Simulation summary

| Formula | Symmetry | Case | Functional | V/N [A^3/atom] | measured |
|---|---|---|---|---|---|
| trigonal Mg$_{3}$Cd$_{3}$Se$_{5}$Te | P3m1 | -1.6% uniaxial deformation along [0001] | MACE-MPA-0 (machine-learned potential) | 30 | - |
| cubic PtAu | Pm$\bar{3}$m | - | PBEsol | 16 | - |
| orthorhombic In$_{4}$P$_{3}$Sb | Amm2 | - | r²SCAN | 28 | - |
| cubic KNaBaSn | F$\bar{4}$3m | - | BLYP+D3(BJ) | 33 | - |
| tetragonal GeSe | I4/m | - | optPBE-vdW | 30 | GeSe (Pnma): volume = 22.57 Å³/atom (diffraction) |
| tetragonal CuAlSe$_{2}$ | P4$_{2}$/m | - | r2SCAN+D3(BJ) | 25 | CuAlSe2 (I-42d): volume = 21.54 Å³/atom (diffraction) |
| rhombohedral Zn$_{5}$STe$_{4}$ | R3m | - | HSE06 | 27 | - |
| cubic ScPtCuIn | F$\bar{4}$3m | - | MACE-MPA-0 (machine-learned potential) | 17 | - |
| KGeSb | P3m1 | - | PBEsol | 31 | - |
| hexagonal SrPt$_{2}$Zn$_{3}$ | P6/mmm | - | LDA | 17 | - |
| triclinic Sr$_{8}$Pt$_{2}$PdAu | P$\bar{1}$ | - | r²SCAN | 40 | - |
| Fr2PbCl4 | I4/mmm | - | HSE06 | 41 | - |
| tetragonal MgPt$_{2}$Al | P4/mmm | - | r²SCAN | 15 | - |
| hcp Cd | P63/mmc | - | LDA | 20 | volume = 21.59 Å³/atom (diffraction) |
| Na2YInI6 | R3 | - | HSE06 | 42 | - |
| trigonal Sn$_{2}$GeSi$_{5}$ | P3m1 | biaxially strained by -1.6% in the (0001) plane | PET-OMat-S (machine-learned potential) | 24 | - |